At the SOGGA level, tetragonal Al3CuSb2Te2 (space group P-4m2) shows a formation energy of -0.12 eV per atom.
According to HSE, rhombohedral ordered Mg0.5Hg0.5O (space group R-3m) (external pressure of 16 GPa) has a lattice constant a of 3.040 Å, a lattice constant c of 17.81 Å, a density of 8.979 g/cm³, a shortest distance from Mg to its first shell of neighbours of 2.029 Å, a longest distance from Mg to its first shell of neighbours of 2.029 Å and a change in volume of -11.97 %.
At the r²SCAN level, orthorhombic AuCaNi (space group Imma) shows a resistivity at 300 K of 17.6 μΩ cm.
According to HSE, orthorhombic AuGaSrZn2 (space group Imm2) has a volume of 21.3 Å³ per atom.
At the HSE level, cubic AuNi4Sc (space group F-43m) shows a formation energy of -0.32 eV per atom.
At the GGA-PBEsol level, hexagonal Cu2LaZn3 (space group P6/mmm) shows a calculated band gap of 0.00 eV.
According to DFT-LDA, TaHfMo2P4 (space group Pmm2) has a volume of 15.0 Å³ per atom.
According to SevenNet-l3i5 (machine-learned potential), tetragonal Al2BaPtZn (space group I4mm) has an elastic constant C44 of 24.33 GPa, a Poisson's ratio (Hill average) of 0.345, a longitudinal speed of sound in a polycrystal of 3.656 km/s, a transverse speed of sound in a polycrystal of 1.778 km/s and an elastic Debye temperature of 211.2 K.
At the mTASK level, trigonal Ge2O6Zr (space group P-31m) ([11-20], [0001] shear strain component = +4.5%) shows a calculated band gap of 5.07 eV.
According to DFT-LDA, tetragonal ReV7 (space group I4/mmm) has a volume of 12.8 Å³ per atom.
At the GGA-PBEsol level, cubic In8Ni3Pd (space group Pm-3m) shows a shear modulus (Hill average) of 38.58 GPa, a Young's modulus (Hill average) of 101.7 GPa, a highest zone-centre vibration of the computed cell of 193.7 cm⁻¹, an energy of mixing from PdIn2 and NiIn2 in the Fm-3m structure of 2.805 meV/atom, a Poisson's ratio (Hill average) of 0.319 and a longitudinal speed of sound in a polycrystal of 4.149 km/s.
According to GGA-PBEsol, tetragonal CdLiNaO4Ti (space group I-4) (+3% biaxial (001) strain at constant perpendicular cell length) has a static dielectric constant of 9.2.
According to vdW-DF3-opt1, cubic MgTe (space group Fm-3m) (+4.5% biaxial (111) strain at constant perpendicular cell length) (remark: doubtful: the gap is so narrow that the bands may be crossed or inverted) has a calculated band gap of 0.07 eV. When unstrained MgTe (F-43m) is measured, the band gap is 3.67 eV (2 K).
According to DFT-LDA, Ge3Si (space group R3m) has a calculated smallest direct gap of 0.356 eV.
At the r²SCAN level, orthorhombic O6P2Pd (space group Pmna) shows a volume of 13.6 Å³ per atom. Experiment gives it a volume of 13.41 Å³/atom (diffraction).
At the PET-OMat-S (machine-learned potential) level, hcp Ti ([11-20], [1-100] shear strain component = +1.5%) (remark: without LO-TO splitting) shows a highest zone-center phonon frequency of 217 cm⁻¹.